Compound  Space group  Functional  Result  lab value
monoclinic K6P5S20Yb3  C2/c, no. 15  RPBE  spin contribution to the Yb magnetic moment 0.55 μB  -
rock-salt ytterbium monophosphide  -  r2SCAN  spin contribution to the Yb magnetic moment 0.49 μB  ordered moment 0.79 μB (for Yb)
YbAgGe  P-62m  B3LYP  spin contribution to the Yb magnetic moment 0.00 μB  ordered moment 1.62 μB (for Yb, neutron diffraction)
rhombohedral NaS2Yb  R-3m, no. 166  AM05  spin contribution to the Yb magnetic moment 0.49 μB  -
zircon-type ytterbium vanadate  -  B3LYP  spin contribution to the Yb magnetic moment 0.99 μB  -
NaCl-type ytterbium monoarsenide  -  rVV10  spin contribution to the Yb magnetic moment 0.00 μB  ordered moment 0.82 μB (for Yb)
orthoferrite YbFO  Pnma, no. 62  r2SCAN+U  spin contribution to the Yb magnetic moment 0.93 μB; spin contribution to the Fe magnetic moment 3.94 μB  -
cubic Ba2O6TaYb  Fm-3m, no. 225  r2SCAN+D3  spin contribution to the Yb magnetic moment 0.94 μB  -